Formula & Space group & System & Method & Remark & Result & measured \\
\hline
BaSeS & #9 & - & LDA & - & formation energy -1.50 eV atom⁻¹ & - \\
Mn3Fe2Ni5 & P4/mmm & -0.75% biaxial strain in the (001) plane & LDA & - & net spin moment 1.95 μB per atom & - \\
Al3B5N8 & P3m1 & - & PBE+D3(BJ) & - & volume per atom 10.0 Å^3/atom & - \\
ZrTa$_{2}$C$_{3}$ & #12 & - & PBE & doubtful: it includes the strain energy of another functional's geometry & relative energy vs. the C2/m ordering with 50% heteroatomic pairs -12.88 meV/atom & - \\
ordered Sn$_{0.25}$Ge$_{0.75}$Se & #6 & -1% uniaxial strain along [100] & r2SCAN & - & CBM effective mass 0.23 m0 & - \\
α-quartz SiO2 & P3221 & - & PBEsol & - & volume per atom 12.9 Å^3/atom & volume 12.55 Å³/atom (diffraction) \\
Co$_{4}$Ni$_{3}$Cu & #47 & +3% uniaxial strain along [010] & PBEsol & - & net spin moment 1.07 μB per atom & - \\
NaLaSeTe & #160 & - & HSE06@PBE & - & calculated minimum direct band gap 3.163 eV & - \\
TaNbC2 & P-6m2 & - & PBEsol & - & volume per atom 12.9 Å^3/atom & - \\
Rh$_{5}$Ni & #187 & - & PBEsol & - & formation energy 0.07 eV atom⁻¹ & - \\
Pt4FeAl3 & P3m1 & - & PBEsol & - & net spin moment 0.31 μB per atom & - \\
LaYO3 & P3m1 & - & PBE0@PBE & - & calculated band-gap energy 6.54 eV & - \\
Mn$_{5}$C$_{2}$ & #15 & -3% biaxial strain in the (001) plane & MACE-MPA-0 (machine-learned potential) & - & volume per atom 8.7 Å^3/atom & unstrained Mn5C2 (C2/c): volume 9.66 Å³/atom (298 K, diffraction) \\
Ta$_{2}$O$_{5}$ & #59 & +1.5% uniaxial strain along [001] & revPBE & - & calculated band-gap energy 2.34 eV & Ta2O5 (phase not stated): band gap 4.0 eV (n-type) \\
Pt$_{5}$Pd$_{3}$Si$_{8}$ & #6 & - & LAK & - & calculated band-gap energy 0.00 eV & - \\
Sn$_{2}$Pb$_{3}$Si$_{3}$ & #156 & - & MACE-MPA-0 (machine-learned potential) & - & K$_{0}$ 44 GPa & - \\
CoF$_{2}$ & #136 & -1.5% biaxial strain in the (001) plane & PET-OMat-S (machine-learned potential) & - & volume per atom 11.9 Å^3/atom & unstrained CoF2 (P42/mnm): volume 11.69 Å³/atom (diffraction) \\
Co$_{2}$PdPtNi$_{2}$ & #156 & -1.6% uniaxial strain along [0001] & r²SCAN+rVV10 & - & net spin moment 0.99 μB per atom & - \\
zincblende BP & #216 & - & r²SCAN+rVV10 & - & arithmetic mean of the Voigt and Reuss shear moduli 174.2 GPa; Hill Young's modulus E$_{H}$ 390.5 GPa; structural energy difference relative to the P63/mmc form -422.2 meV/atom; polycrystalline Poisson's ratio ν (Hill average) 0.120; calculated Vickers hardness (empirical relation) 26.31 GPa & shear modulus 157 GPa (polycrystal, derived from nanoindentation modulus and X-ray bulk modulus), Young's modulus 362 GPa (polycrystal, nanoindentation), Poisson's ratio 0.19, Knoop hardness 3200 kgf/mm² (100 g load) \\
Fe$_{6}$PdPt & #123 & - & PET-OMat-S (machine-learned potential) & - & lowest zone-center optical phonon frequency (negative if imaginary) 87.99 cm^-1 & - \\
In8P3As5 & Amm2 & - & r2SCAN & - & directionally averaged hole effective mass (harmonic mean) 0.081 m0 & - \\
KMoIn$_{2}$F$_{6}$ & #225 & - & LAK & - & net spin moment 0.30 μB per atom & - \\
ordered LiI$_{0.5}$Br$_{0.5}$ & #123 & - & r2SCAN & - & a-axis lattice constant 4.106 Å; cell parameter along the c axis 5.764 Å; crystallographic density D$_{x}$ 3.771 g/cm3; mean nearest-neighbour (NN) spacing 2.882 Å & - \\
C15 LaNi$_{2}$ & - & +1.5% biaxial strain in the (111) plane & PBE & without LO-TO splitting & highest optical phonon frequency at Γ 205 cm^-1 & - \\